Computed values

hexagonal NbAuAl (P-6m2, No. 187)
functional: r2SCAN
magnetic moment: 0.00 μB per atom

cubic dicalcium germanide
functional: r2SCAN
magnetic moment: 0.00 μB per atom

monoclinic Cs6Cu2F9 (Cm, No. 8)
functional: PBE
magnetic moment: 0.06 μB per atom

La3NbSn2Sb3 (P63/mcm)
functional: r2SCAN
magnetic moment: 0.00 μB per atom

monoclinic EuZr(BO3)2 (P21/m, No. 11)
functional: r2SCAN
remark: the magnetic order is undecided
magnetic moment: 0.70 μB per atom

BeH2B2O5 (P1)
functional: r2SCAN0
magnetic moment: 0.00 μB per atom

Li (Fm-3m)
functional: r2SCAN
magnetic moment: 0.00 μB per atom

Sr2SiS4 (P21/m)
functional: r2SCAN
magnetic moment: 0.00 μB per atom

monoclinic sodium hexafluorocobaltate(III) (P21/c, No. 14)
functional: r2SCAN+U
remark: the magnetic order is undecided
magnetic moment: 0.00 μB per atom

tetragonal Cu2MoTe4 (I-42m, No. 121)
functional: r2SCAN+rVV10
magnetic moment: 0.00 μB per atom

trigonal K2Ti(BO3)2 (P-3m1, No. 164)
functional: r2SCAN+rVV10
magnetic moment: 0.00 μB per atom

rhombohedral NiGeF6 (R-3, No. 148)
functional: r2SCAN+U
magnetic moment: 0.00 μB per atom

trigonal sodium hexachlorotitanate (P-31c, No. 163)
functional: r2SCAN+U
magnetic moment: 0.00 μB per atom

hexagonal TiHgB (P63/mmc, No. 194)
functional: r2SCAN
magnetic moment: 0.00 μB per atom

alpha-hafnium nitride iodide
functional: r2SCAN+D3
magnetic moment: 0.00 μB per atom

EuPd2 (Fd-3m)
functional: r2SCAN
magnetic moment: 2.35 μB per atom
experimental value: net moment = 2.33 μB/atom (by magnetisation measurements, on a single crystal)

trigonal Ti3O (P-31m, No. 162)
functional: r2SCAN
magnetic moment: 0.00 μB per atom

triclinic Pb2HfMoO6 (P-1, No. 2)
functional: r2SCAN+U
magnetic moment: 0.00 μB per atom

hexagonal CrNb3Se6 (P6322, No. 182)
functional: PBE
magnetic moment: 0.30 μB per atom

orthorhombic yttrium scandate (Ibca, No. 73)
functional: r2SCAN
magnetic moment: 0.00 μB per atom

cubic Ba2ZrSnO6 (Fm-3m, No. 225)
functional: HSE06
magnetic moment: 0.00 μB per atom

hexagonal Nb3VS6 (P6322, No. 182)
functional: r2SCAN+rVV10
remark: the magnetic order is undecided
magnetic moment: 0.00 μB per atom

tetragonal copper zinc germanium sulfide (P-42c, No. 112)
functional: r2SCAN
magnetic moment: 0.00 μB per atom

cubic thallium fluoride (F-43m, No. 216)
functional: PBE
magnetic moment: 0.00 μB per atom